| Formula | Symmetry | Theory | Result | experiment |
|---|---|---|---|---|
| perovskite KMgF3 | Pm-3m | PBE+D3 | isotropic shear modulus 46.1 GPa; isotropic Young's modulus 114 GPa; isotropic Poisson's ratio 0.232; elastic constant C11 133 GPa; elastic constant C12 39.4 GPa; elastic constant C13 39.4 GPa | shear modulus 47 GPa (cubic perovskite), Poisson's ratio 0.233 (perovskite, single crystal, 293 K, Hill average of single-crystal constants, ultrasonic pulse), C11 138.5 GPa (298 K, ultrasonic pulse superposition), C12 44.1 GPa (298 K, ultrasonic pulse superposition) |
| C14 Laves phase NbFe2 | P63/mmc | hybrid DFT (HSE06) | formation energy 0.04 eV/atom | formation enthalpy -14.7 kcal/mol, or -0.212 eV/atom (298 K) |
| cubic Cs2AgBiCl6 | - | PBE+D3 | lattice constant a 10.803 Å | a = 10.751 Å (single crystal, 293 K, single-crystal X-ray diffraction) |
| CrSb2 | Pnnm | r²SCAN+rVV10 | lattice constant a 6.056 Å; lattice constant b 6.917 Å; lattice constant c 3.303 Å | a = 6.027, b = 6.874, c = 3.272 Å (diffraction, on the paper's own axes) |
| rhombohedral BiI3 | R-3 | revPBE+D3 | theoretical least direct gap 2.40 eV | smallest direct gap 1.96 eV (single crystal, spectroscopic ellipsometry) |
| pyrite-type RuO2 | - | optB88-vdW | elastic constant C33 469 GPa; elastic constant C44 162 GPa; elastic constant C66 162 GPa | C44 144 GPa (Brillouin scattering) |
| c-BP | - | vdW-DF2 | lattice constant a 4.607 Å | a = 4.54 Å (zinc blende, single crystal, 300 K, single-crystal XRD) |
| xenotime-type LuPO4 | - | vdW-DF3-opt2 | formation energy -3.15 eV/atom | formation enthalpy -1956 kJ/mol (powder, 298.15 K, oxide-melt solution calorimetry) |
| HfRh3 | Pm-3m | AM05 | formation energy -0.73 eV/atom | - |
| diopside (CaMgSi2O6) | C2/c | DFT-PBEsol | electronic permittivity 3.06 | - |
| CsPbI2Br | Pnma | vdW-DF-cx | volume 44.2 Å³/atom | CsPbI2Br (P21/m): volume 48.16 Å³/atom (295 K, diffraction) |
| Ba3P3O10Cl | Pca21 | PBE+D3 | formation energy -2.77 eV/atom | - |
| CsOH | Cmc21 | vdW-DF3-opt2 | formation energy -1.42 eV/atom | CsOH (α): formation enthalpy -416.7 kJ/mol (298 K) |
| spinel CdIn2S4 | - | rev-vdW-DF2 | theoretical least direct gap 1.15 eV | smallest direct gap 2.47 eV (300 K, photovoltaic effect) |
| rock-salt EuTe | Fm-3m | DFT (r2SCAN) | formation energy -1.97 eV/atom | formation enthalpy -389.9 kJ/mol (rock-salt, 298 K) |
| Bi2CdS4 | C2/m | DFT (r2SCAN) | theoretical least direct gap 1.87 eV | - |
| B2 RhGa | Pm-3m | MACE-MPA-0 (a learned potential that was trained on PBE), at its own relaxed structure and not DFT's | volume 14.0 Å³/atom | volume 13.55 Å³/atom (diffraction) |
| L12 Ni3Al | - | revTPSS | net magnetic moment 0.20 μB/atom | saturation moment per atom 0.0575 μB (L12) |
| α-SbO2 | - | HSE06, corrected for spin-orbit coupling | formation energy -1.32 eV/atom | formation enthalpy -907.5 kJ/mol for Sb2O4 (cervantite, 298.15 K) |
| NbRh3 | Pm-3m | LAK | volume 15.1 Å³/atom | volume 14.34 Å³/atom (diffraction) |
| 1T-CrTe2 | - | HSEsol | lattice constant a 3.839 Å; lattice constant c 5.905 Å | a = 3.796, c = 6.026 Å (1.6 K, neutron powder diffraction) |
| beta-YF3 | - | r²SCAN+D3 | formation energy -4.52 eV/atom | formation enthalpy -1718.8 kJ/mol, or -4.4535 eV/atom (298 K) |
| γ-InSe | - | DFT-PBE | formation energy -0.52 eV/atom | formation enthalpy -118 kJ/mol (rhombohedral, 298 K) |
| KAg2PS4 | I-42m | r²SCANh | lattice constant a 6.633 Å; lattice constant c 8.248 Å | a = 6.647, c = 8.169 Å (diffraction) |